First-principles data

formula, space group, system, method, remark, formation enthalpy [eV per atom], lab value
Al1 As1 Ga1 N1, P3m1, -, DFT (PBEsol), -, -0.26, -
Nb2Se8I, I422, -, DFT (PBEsol), -, -0.61, -
Cl2 Nb1 S2, C2/m, "2D form, 1 layer thick", SevenNet-0+D3(BJ) (machine-learned potential), -, -1.11, -
Co3 Ir1 Si4, R3, -, DFT (PBE), doubtful: it includes the strain energy of another functional's geometry, -0.58, -
ScIrSi3, I4mm, -, DFT-LDA, doubtful: it includes the strain energy of another functional's geometry, -0.67, -
Ga1 In2 Sn1 Ti12, P6̄m2, -, DFT (PBE), doubtful: it includes the strain energy of another functional's geometry, -0.21, -
Cs2 Pt3 Se4, Fmmm, -, DFT (PBEsol), -, -0.69, -
B27 titanium monosilicide, -, -, DFT (PBEsol), -, -0.85, "formation enthalpy = -145 kJ/mol, or -0.752 eV/atom (direct reaction calorimetry)"
Si4 Ti1 Zr1, Amm2, -, DFT (PBE), -, -0.60, -
Sc3AlN4, R-3m, -, DFT (PBEsol), -, -1.84, -
nitratine (nitrate of soda), R3̄c, -, AM05, doubtful: it includes the strain energy of another functional's geometry, -0.99, formation enthalpy = -0.968 eV/atom (298 K)
B2 N1 P1, R3m, -, DFT (PBE), -, -0.26, -
ZrTe₂ (zirconium(IV) telluride), P3̄m1, "2D form, 1 layer thick", PET-MAD-S 1.6 (machine-learned potential), doubtful: it includes the strain energy of another functional's geometry, -1.04, -
C2 Ge1 Si2 Sn1, P3m1, -, DFT (PBE), doubtful: it includes the strain energy of another functional's geometry, 0.41, -
RuIr, P-3m1, -, PET-MAD-S 1.6 (machine-learned potential), -, -0.03, -
Sr2CdSi2O7, P-421m, -, SevenNet-l3i5 (machine-learned potential), -, -2.69, -